Task: estimate the DFT-r2SCAN result for A15 Nb$_3$Ga.
Answer: average volume per atom 17.2 Å³/atom
In the lab, it shows a volume of 17.21 Å³/atom (diffraction).